Computed values

ordered Mg₀.₂₅Zn₀.₇₅O in Cm, #8, (010) surface plane, 6.5 Å film | DFT (r2SCAN) | ionization energy: 6.12 eV
cesium dichloroiodide in R-3m, #166, (11-20) surface plane, 6.0 Å film | DFT (LDA) | ionization energy: 6.17 eV
vacancy-ordered double perovskite cesium hexachlorostannate, (110) surface plane, 3.7 Å film | PBEsol+D3(BJ) | ionization energy: 6.65 eV
AlAs₂Ga₂Sb in I-4m2, #119, (100) surface plane, 8.4 Å film | PBE+D3(BJ) | ionization energy: 4.77 eV
ordered GaP₀.₅As₀.₂₅Sb₀.₂₅ in R3m, #160, (11-20) surface plane, 4.1 Å film | DFT (r2SCAN) | ionization energy: 5.52 eV
zirconium diselenide in P2₁/c, #14, (100) surface plane, 19.2 Å film | hybrid DFT (HSE06) | ionization energy: 5.97 eV [measured: ZrSe2 (P-3m1): ionisation energy 6.12 eV (single crystal, (001) face, photoemission)]
ordered SrZr₀.₅Ti₀.₅O₃ in I4/m, #87, (100) surface plane, 8.5 Å film | DFT-PBE | ionization energy: 5.95 eV
KS₂Sb in C2/c, #15, (001) surface plane, 8.9 Å film | PBE+D3(BJ) | ionization energy: 4.74 eV